DFT results

Crystal	Space group	Case	Theory	Remark	Result	experimental value
TiCr5	C2/m	-2.4% biaxial strain in the (010) plane	DFT (PBEsol)	-	density of states within about 0.2 eV of the Fermi level 0.647 states/eV per atom; energy relative to the unstrained cell 15.39 meV/atom; mean in-plane stress, positive in tension -8.942 GPa	-
Nb2Mo2VCr3C4	I4mm	-	SevenNet-0 (machine-learned potential)	-	volume 11.3 Å³ per atom	-
CdTe5Zn4	P3m1	(0001)-plane biaxial strain: +2%	r2SCAN+rVV10	-	volume 30.2 Å³ per atom	-
CuIrZr	Cmcm	pressurized to 5 GPa	r2SCAN meta-GGA	without LO-TO splitting	highest zone-center phonon 240 cm⁻¹	-
rhombohedral elemental antimony	R-3m	(11-20)-plane biaxial strain: +1%	DFT (PBEsol)	without LO-TO splitting	highest zone-center phonon 141 cm⁻¹	unstrained Sb (rhombohedral beta-antimony, R-3m): highest zone-centre phonon = 150.1 cm⁻¹ (Raman microscopy)
CaCoGe2Ru	I-4m2	-	DFT (PBEsol)	-	resistivity times mean free path, ρλ (in the basal plane) 16.86 10⁻¹⁶ Ω m²; resistivity times mean free path, ρλ (along c) 11.50 10⁻¹⁶ Ω m²; Poisson's ratio (Hill average) 0.283; longitudinal speed of sound in a polycrystal 5.246 km/s; transverse speed of sound in a polycrystal 2.884 km/s; elastic Debye temperature 373.9 K	-
HfRu3TaTi	P3m1	same cell size and shape as TiTaNbRu3	DFT (PBEsol)	-	phonon-limited resistivity at 300 K 19.4 μΩ cm	-
Au2BaSeSiTe3	P1	-	GW (G₀W₀@HSE06)	-	calculated band gap 1.63 eV	-
Nb3Pb	Cmcm	-	PET-OMat-S (machine-learned potential)	-	lowest optical phonon at the zone centre (negative if imaginary) -79.43 cm⁻¹	-
CMgScSnTi	Pmmm	-	HSE06 hybrid DFT	without LO-TO splitting	highest zone-center phonon 608 cm⁻¹	-
Be2S2Se3Zn3	R3m	-	r2SCAN meta-GGA	-	calculated smallest direct gap 2.543 eV	-
Ga5NiSc	P4/mmm	-	MS1	-	volume 16.0 Å³ per atom	-
ZrTiVS6	Cm	on the lattice of ZrTiSnS6	HSE06+D3(BJ)	-	calculated band gap 0.67 eV	-
Ag8TeSe3	P1	-	DFT (PBEsol)	-	transverse speed of sound in a polycrystal 1.305 km/s; elastic Debye temperature 162.5 K	-
AgAuMgY	F-43m	-	r2SCAN meta-GGA	-	volume 20.7 Å³ per atom	-
Ga4PSb3	R3m	-	HSE06 hybrid DFT	doubtful: it includes the strain energy of another functional's geometry	formation energy -0.25 eV per atom	-
CaMg2O8P2	P-3	-	DFT (PBEsol)	-	bulk modulus 87 GPa	-
KNbS2	P-6m2	-	MGGAC	-	calculated smallest direct gap 1.336 eV	-
InGaAl2N4	P-42m	+2.4% biaxial strain in the (110) plane	TASK	-	calculated band gap 2.66 eV	-
AgTa	C2/m	-	DFT (PBEsol)	-	volume 16.9 Å³ per atom	-
GaO4ScZn	R3m	(0001)-plane biaxial strain: -0.75%	DFT-LDA	-	energy relative to the unstrained cell 1.269 meV/atom; mean in-plane stress, positive in tension -2.507 GPa	-
Be3MgS2Se2	R3m	-	SevenNet-l3i5 (machine-learned potential)	-	bulk modulus 76 GPa	-
N6NbZr5	P4/mmm	-	DFT (PBEsol)	-	density 7.569 g/cm³; mean distance to the nearest neighbour 2.240 Å; lattice constant a 3.197 Å; lattice constant c 13.59 Å; mean distance from the Nb site to its 6 nearest neighbours 2.256 Å	-
Be2SnSiAs4	I-4	-0.8% biaxial strain in the (110) plane	r2SCAN meta-GGA	without LO-TO splitting	highest zone-center phonon 559 cm⁻¹	-